DFT results

Formula, Symmetry, System, Functional, Energy of formation [eV/atom], measured
MnZnGaGe2, Cmme, -, DFT-r2SCAN, 0.05, -
CuZn2, I4_1/amd, spin polarisation off, DFT-r2SCAN, -0.07, CuZn2 (phase not stated): formation enthalpy = -10.4 kcal/mol (298 K)
PtAuPbBi, P3m1, -, DFT-r2SCAN, -0.18, -
Ta2WAlC2, P63/mmc, -, DFT-r2SCAN, -0.29, -
HfTiNCl2, P3m1, -, r2SCAN+rVV10, -1.93, -
RbLi4Sb4, Immm, -, r2SCAN+rVV10, -0.47, -
CuSnTaS5, P2_1/m, -, DFT-r2SCAN, -0.72, -
TlAg(CN)2, P4/mmm, -, DFT-r2SCAN, 0.34, -
B2 YZn, Pm-3m, -, DFT-PBE, -0.37, "formation enthalpy = -89.79 kJ/mol, or -0.4653 eV/atom (powder, 298 K, zinc vapour pressure by dew point)"
calcite-type GaBO3, -, -, DFT-r2SCAN, -2.34, -
PbO, P4/nmm, -, DFT-r2SCAN, -1.25, "formation enthalpy = -219 kJ/mol (litharge, 298 K)"
MnBr2, P-3m1, -, r2SCAN+U+rVV10, -1.26, "formation enthalpy = -379 kJ/mol (trigonal, 298 K)"
HfZrO4, P-1, -, DFT-r2SCAN, -3.77, -
Li2MgSiS4, Pnma, -, DFT-r2SCAN, -1.23, -
La3BiO4Br4, Pmm2, -, r2SCAN+rVV10, -2.82, -
Tl2Si4O9, P6_3/m, -, DFT-r2SCAN, -2.56, -
Ba2NiPdH5, I4mm, -, DFT-r2SCAN, -0.46, -
AgCaF3, R3c, -, r2SCAN+rVV10, -2.95, -
Tm2Ir5B4, Fmmm, -, DFT-r2SCAN, -0.83, -
Tc3Ru, Pm-3m, -, DFT-r2SCAN, 0.04, -
LaCu2, P6/mmm, -, DFT-r2SCAN, -0.20, -
NiHf2S4, Cm, -, r2SCAN+rVV10, -1.55, -
Ag2SeO4, Fddd, -, DFT-HSE06, -0.49, formation enthalpy = -396 kJ/mol (298.15 K)
rock-salt NaF, Fm-3m, -, r2SCAN+rVV10, -2.98, "formation enthalpy = -136.3 kcal/mol (NaCl structure, 298 K)"
MgRhAl2, P4_2/mnm, -, DFT-PBE, -0.55, -
RbNa2H2F, I-4m2, -, r2SCAN+rVV10, -1.13, -
Pb2Bi2HgTe5, R-3m, -, r2SCAN+rVV10, -0.31, -
Ag2SO4, Ccce, -, r2SCAN+D4, -0.91, "Ag2SO4 (orthorhombic, Fddd): formation enthalpy = -715 kJ/mol (298 K)"
Sr2PdTiO6, C2/m, -, DFT-r2SCAN, -2.54, -
PdSiSe, Pca2_1, -, DFT-PBEsol, -0.51, -
alpha-LiAlO2, R-3m, -, r2SCAN+D4, -3.01, "LiAlO2 (γ, P41212): formation enthalpy = -1188.7 kJ/mol (298.15 K, solution calorimetry)"
Th3Tc2Ge3, Cmcm, -, DFT-r2SCAN, -0.59, -